Calculated properties

crystal; space group; case; functional; mean atomic volume [A^3/atom]; expt.
hexagonal ordered Hf0.5Ti0.5N; #187; -; DFT (r2SCAN); 10.6; -
rhombohedral ordered W0.6Mo0.4; #166; -; SevenNet-l3i5 (machine-learned potential); 16.1; -
Si2GeSn; P-4m2; +2% biaxial strain in the (001) plane; CHGNet 0.3.0 (machine-learned potential); 25.1; -
LaH3; Fm-3m; -; DFT (r2SCAN); 10.8; -
antiperovskite NSbSr3; -; under biaxial strain of +0.8% in the (111) plane; DFT (LDA); 26.5; -
tetragonal SiSn2; #141; -; DFT-PBEsol; 22.9; -
trigonal Sb2SrZn2; #164; -; PET-OMat-S (machine-learned potential); 28.0; volume = 27.06 Å³/atom (diffraction)
rhombohedral CoLiTe2; #166; -; PET-OMAD-S (machine-learned potential); 20.5; -